| Compound | Space group | Case | Theory | Remark | Volume [Å³ per atom] | experimental value |
|---|---|---|---|---|---|---|
| La6Ge2Se3S | C2 | - | r2SCAN meta-GGA | - | 29.0 | - |
| Hf3SnO8 | I-42m | - | HSE06 hybrid DFT | - | 11.2 | - |
| TaW3Nb2 | Cmm2 | - | HSE06 hybrid DFT | - | 16.8 | - |
| Au3Zn | P4/mmm | - | r²SCAN+SOC | - | 16.4 | Au3Zn (Cmce): volume 16.26 Å³/atom (diffraction) |
| LaAg3Zn2 | P6/mmm | - | HSE06 hybrid DFT | - | 20.5 | - |
| ordered MgS0.25Te0.75 | P3m1 | - | r²SCAN+D3(BJ) | - | 30.2 | - |
| sodalite-type Mg4P6N12S | - | - | r²SCAN+D4 | - | 12.3 | volume 12.37 Å³/atom (diffraction) |
| CdSnAsSb | I2_12_12_1 | - | PET-MAD-S 1.6 (machine-learned potential) | - | 31.5 | - |
| ordered Mg0.5Hg0.5Se | P3m1 | - | PET-MAD-S 1.6 (machine-learned potential) | - | 28.1 | - |
| Zr2As | I4/mmm | - | r²SCAN+rVV10 | - | 19.5 | - |
| Be2Si2P3Sb | C2 | - | PET-OMat-S (machine-learned potential) | - | 18.6 | - |
| HfNbMoN3 | P312 | - | PET-OMat-S (machine-learned potential) | - | 11.1 | - |
| EuMn2Sb2 | P-3m1 | - | HSE12s | not the ground state; doubtful | 29.7 | - |
| W3V | Cmmm | - | SevenNet-l3i5 (machine-learned potential) | - | 15.5 | - |
| Ta2GaC MAX phase | P6_3/mmc | under uniaxial strain of -1.2% in the [1-100] direction | HSE06 hybrid DFT | - | 14.1 | - |
| Ag2Te2Se | C2/m | - | AM05 | - | 25.4 | - |